compound & symmetry & system & expt. & theory & remark & result \\
\hline
LaYCo$_2$Ge$_2$Si$_4$ & Amm2, #38 & - & - & HSE06 hybrid DFT & - & calculated band gap 0.00 eV \\
TiZrZn$_2$ & Fm$\bar{3}$m, #225 & - & - & MACE-MPA-0 (machine-learned potential) & - & energy of formation -0.21 eV per atom \\
Sn3GeO8 & Pmmm & - & - & DFT (PBEsol) & - & lowest optical phonon at the zone centre (negative if imaginary) 84.54 cm⁻¹; mean lattice thermal conductivity at 300 K 18.36 W/(m K); mean lattice thermal conductivity at 300 K with a single isotope of each element 18.90 W/(m K) \\
LaFeCoP$_2$ & I$\bar{4}$m2, #119 & - & - & r2SCAN meta-GGA & without LO-TO splitting & top optical phonon 414 cm⁻¹ \\
B2 RhAl & Pm-3m & -3% biaxial strain in the (110) plane & - & HSE03 & - & density of states within about 0.2 eV of the Fermi level 0.195 states/eV per atom; mean Fermi velocity 7.124 10⁵ m/s; energy relative to the unstrained cell 34.18 meV/atom; mean in-plane stress, positive in tension -14.91 GPa \\
L12-ordered Au$_3$Cu & - & -4.5% uniaxial strain along [111] & - & r2SCAN+D3(BJ) & doubtful & density of states within about 0.2 eV of the Fermi level 0.278 states/eV per atom; mean Fermi velocity 9.768 10⁵ m/s; energy relative to the unstrained cell 12.88 meV/atom \\
RbAsCl3F & P1 & -3% biaxial strain in the (001) plane & - & DFT (PBEsol) & doubtful & lattice constant a 4.957 Å; lattice constant b 5.088 Å; lattice constant c 8.083 Å; shortest distance from F to its first shell of neighbours 1.764 Å; longest distance from F to its first shell of neighbours 1.764 Å; strain normal to the (001) plane 3.124 % \\
LuRu$_3$B & Pm$\bar{3}$m, #221 & on the lattice of HfRu3B & - & r2SCAN meta-GGA & - & lowest optical phonon at the zone centre (negative if imaginary) -43.42 cm⁻¹ \\
YWN$_3$ & R3c, #161 & -3% uniaxial strain along [11-20] & - & r2SCAN meta-GGA & - & volume 12.2 Å³ per atom \\
Mg$_3$Co$_2$Ga & P4/mmm, #123 & - & - & SevenNet-l3i5 (machine-learned potential) & without LO-TO splitting & top optical phonon 321 cm⁻¹ \\
sodium bisulfide (NaHS) & P2$_1$/m, #11 & - & - & r2SCAN meta-GGA & - & mean distance from the Na site to its 10 nearest neighbours 2.891 Å \\
Cs$_2$MgI$_4$ & I4/mmm, #139 & - & - & BLYP & without LO-TO splitting & top optical phonon 170 cm⁻¹ \\
Hg$_2$Zn$_3$S$_5$ & R3m, #160 & -1% uniaxial strain along [11-20] & - & HSE06 hybrid DFT & - & calculated smallest direct gap 1.548 eV; energy relative to the unstrained cell 0.467 meV/atom; uniaxial stress, positive in tension -0.675 GPa \\
Cu$_2$Ga$_2$STe$_3$ & C2, #5 & - & - & r2SCANh & - & volume 24.8 Å³ per atom \\
Al4P2AsSb & Amm2 & -0.75% biaxial strain in the (001) plane & - & r2SCAN meta-GGA & - & volume 23.0 Å³ per atom \\
MoGe & P2$_1$3, #198 & - & - & DFT (PBEsol) & - & density 9.271 g/cm³; mean distance to the nearest neighbour 2.483 Å; lattice constant a 4.943 Å; mean distance from the Mo site to its 13 nearest neighbours 2.828 Å \\
Na$_2$PbGeCl$_6$ & R3, #146 & - & - & WC & - & calculated band gap 3.54 eV \\
HfZrCuZn & P4mm, #99 & on the lattice of HfZrPdZn & - & r2SCAN meta-GGA & - & mean distance to the nearest neighbour 2.828 Å; mean distance from the Cu site to its 14 nearest neighbours 3.053 Å \\
CaCo$_3$B$_2$ & P6/mmm, #191 & - & - & DFT (PBEsol) & without LO-TO splitting & top optical phonon 647 cm⁻¹ \\
Sr2AgCd & Amm2 & - & - & PET-OMAD-S (machine-learned potential) & without LO-TO splitting & top optical phonon 123 cm⁻¹ \\
Al$_4$PAs$_2$Sb & I$\bar{4}$2m, #121 & +3% uniaxial strain along [100], other dimensions held & - & r2SCAN meta-GGA & without LO-TO splitting & top optical phonon 392 cm⁻¹ \\
CaAgCl3 & P-31m & - & - & r2SCAN+D4 & doubtful & hole mass (harmonic mean over directions) 1.405 m_e \\
Na$_2$PbSe$_2$O$_8$ & R$\bar{3}$m, #166 & - & - & r2SCAN meta-GGA & - & calculated smallest direct gap 4.646 eV \\
In$_2$Ga$_3$BP$_6$ & Pmm2, #25 & - & - & DFT (PBEsol) & without LO-TO splitting & top optical phonon 602 cm⁻¹ \\
magnesium sulphide (MgS) & R3m, #160 & - & MgS (Fm-3m): volume = 17.61 Å³/atom (diffraction) & DFT-LDA & - & volume 21.9 Å³ per atom \\
MnPtAg & I4mm, #107 & - & - & MACE-MPA-0 (machine-learned potential) & - & lowest optical phonon at the zone centre (negative if imaginary) 111.3 cm⁻¹ \\
LiRhS2 & P-3m1 & +3% shear strain between [0001] and [1-100] & - & DFT-LDA & - & energy relative to the unstrained cell 1.535 meV/atom; shear stress 1.091 GPa \\
LaZnAl & P4/nmm, #129 & - & - & DFT (PBEsol) & - & resistivity at 300 K 63.2 μΩ cm \\
MgHfN$_2$ & R$\bar{3}$m, #166 & -0.5% uniaxial strain along [0001] & - & DFT (PBEsol) & - & calculated band gap 1.23 eV \\
In$_4$Se$_3$S & Cm, #8 & - & - & rVV10 & - & shear modulus (Hill average) 14.43 GPa; Young's modulus (Hill average) 37.06 GPa; Poisson's ratio (Hill average) 0.284 \\
Cu$_2$OSe & I$\bar{4}$2d, #122 & - & - & PET-OMat-S (machine-learned potential) & without LO-TO splitting & top optical phonon 441 cm⁻¹ \\
FePt$_2$Zn & P4/mmm, #123 & - & - & PBEsol+SOC & - & density of states within about 0.2 eV of the Fermi level 0.494 states/eV per atom; largest spin moment on one atom 2.987 μB; largest orbital moment on one atom, in size 0.069 μB \\